DFT results

CaMgAsBr (Pmm2), on the lattice of CaMgAsI by DFT-PBE => min. optical phonon freq. at Γ (imag. as negative) -48.98 1/cm
PtS2, sheet, +4% biaxial strain in its plane by DFT (r2SCAN) => calculated band gap 1.7 eV
Ti2Sn (P63/mmc), at 2.5 GPa by DFT-PBEsol => a 4.661 angstrom, unit cell dimension c 5.524 angstrom, density ρ 6.853 g/cm³, ⟨dNN⟩ 2.715 angstrom, d_min(Ti–first shell) 2.691 angstrom, first-shell Ti bond distance (max.) 3.025 angstrom [observed: Ti2Sn (hP6, P63/mmc) at ambient pressure: a = 4.65 Å]
In2GaP3 (Imm2) by DFT (LDA) => average volume per atom 23 A^3/atom
Ge9Si (R3m) by SevenNet-0 (machine-learned potential) => min. optical phonon freq. at Γ (imag. as negative) 33.13 1/cm
HfZrN2 (P-6m2), +3% biaxial strain in the (0001) plane by DFT-PBEsol => DOS near EF (about ±0.4 eV) 0.241 states/eV per atom
2H-gallium monophosphide by DFT-PBEsol => hole effective mass mh* harmonically averaged over directions 0.234 m0 [observed: GaP (zincblende, F-43m): hole mass 0.5 m_e (300 K)]
BiSbSe3, two-dimensional structure, +2% biaxial strain in its plane by DFT (LDA) (remark: without LO-TO splitting) => top zone-centre optical mode 195 1/cm
MgCd2HgTe4 (Pm), +2.25% shear strain between [010] and [100] by HSE06@PBE => calculated Eg (direct) 1.356 eV
BaW6O18 (P6mm) by DFT-PBE => DOS near EF (about ±0.4 eV) 0.154 states/eV per atom
monoclinic elemental selenium (P2_1/c) by r2SCAN+D3(BJ) => a 9.286 angstrom, lattice parameter b 8.122 angstrom, unit cell dimension c 12.94 angstrom, density ρ 4.304 g/cm³, ⟨dNN⟩ 2.338 angstrom, cell angle beta (conventional cell) 92.33 deg [observed: a = 9.2, b = 8, c = 12.735 Å (single crystal, 150 K, single-crystal X-ray diffraction, on the paper's own axes), density 4.8 g/cm³ (β)]
Mg2TiMnO6 (P4/mmm) by DFT-PBE (remark: not the ground state) => magnetic moment per atom 0.3 μ_B/atom
InSc2AlN4 (I-4m2) by PET-MAD-S 1.6 (machine-learned potential) => ΔHf -1.3 eV atom⁻¹
MnFe2Pt2Pd7 (Pmm2) by DFT (r2SCAN) => calculated band gap 0.0 eV
PbSi2CGe2 (Cm) by DFT (r2SCAN) => calculated band gap 0.0 eV
CdI2-type stannic selenide, at 4 GPa by PET-OMat-S+D3(BJ) (machine-learned potential) => min. optical phonon freq. at Γ (imag. as negative) 149.3 1/cm